formula & space group & functional & result & observed \\
\hline
tetragonal TlSe & I4/mcm & B3LYP & calculated minimum direct band gap 1.97 eV & smallest direct gap 1.05 eV (along c, polarised optical measurement) \\
Na2W2O7 & Cmce & PBE0 & heat of formation -2.17 eV/atom & formation enthalpy -2401 kJ/mol, or -2.262 eV/atom \\
CoLaGe$_{3}$ & I4mm & BLYP & atomic volume 20.2 Å³/atom & volume 18.67 Å³/atom (diffraction) \\
HfGeO4 & I41/a & LDA & aggregate shear modulus 104 GPa; aggregate Young's modulus 274 GPa; isotropic Poisson ratio ν 0.317; single-crystal elastic constant C11 452 GPa; single-crystal elastic constant C12 190 GPa; single-crystal elastic constant C13 153 GPa & - \\
pyrochlore Y2Ti2O7 & Fd-3m & PBE+D3 & heat of formation -3.40 eV/atom & formation enthalpy -3870 kJ/mol, or -3.65 eV/atom (powder, 298.15 K, oxide melt solution calorimetry) \\
cubic lanthana & Ia$\bar{3}$ & MS2 & heat of formation -3.50 eV/atom & La2O3 (trigonal, P-3m1): formation enthalpy -1793 kJ/mol \\
CdTl$_{4}$I$_{6}$ & P4/mnc & r²SCAN+rVV10 & cohesive energy E$_{coh}$ 2.51 eV/atom & - \\
PtAs2 & Pa-3 & PET-OMat, Reuss's bound at 300 K, on a structure that the potential relaxed and DFT didn't & compression modulus 135 GPa & bulk modulus 224 GPa (cubic pyrite, powder, synchrotron X-ray diffraction in diamond anvil cell) \\